rock salt PbSe (Fm-3m) | SCAN | volume 29 Å³/atom; vs measured: volume 28.67 Å³/atom (298 K, diffraction)
bct Sn (I4/mmm) | DFT-PBEsol | volume 26 Å³/atom; vs measured: volume 29.51 Å³/atom (diffraction)
BaCu2O2 (I4/mmm) | DFT-r2SCAN | ρ 7.241 g cm⁻³ | mean NN distance 2.334 Å | lattice constant a 3.457 Å | c-axis lattice parameter 11.37 Å | O-site bond length averaged over the 4 nearest neighbours 2.203 Å
CoW2 (Fm-3m) | DFT-PBE | lowest zone-centre optic mode frequency (negative when imaginary) 110.0 cm⁻¹
3R-CuInO2, pressurized to 3 GPa | DFT-PBEsol | relative volume change -2.384 %
LiBO2 (I-42d) | DFT-PBEsol | VRH shear modulus G 113.8 GPa | Young's modulus E in the Hill approximation 277.4 GPa | C11 327.4 GPa | C12 42.40 GPa | C13 129.3 GPa
HfV3N4 (P4/mmm) | DFT-PBE | DOS within ~0.2 eV of EF 0.852 states/eV per atom
TiTaAl2 (I4/mmm) | PET-OMat-S (machine-learned potential) | VRH shear modulus G 71.11 GPa | Young's modulus E in the Hill approximation 181.8 GPa | C11 180.0 GPa | C12 130.0 GPa | C13 103.9 GPa | C33 196.1 GPa
AlB2-type ScB2, pressurized to 3 GPa | DFT-PBE | lowest zone-centre optic mode frequency (negative when imaginary) 424.4 cm⁻¹
Hg4TeS3 (P-43m) | PET-OMAD-S (machine-learned potential) | bulk modulus 52 GPa
CsCl-type CaTl (Pm-3m) | DFT (LDA) (remark: without LO-TO splitting) | highest phonon wavenumber at q = 0 (without LO–TO splitting) 140 cm⁻¹
HfZrSi2O8 (I-4m2) | DFT (LDA) | volume 11 Å³/atom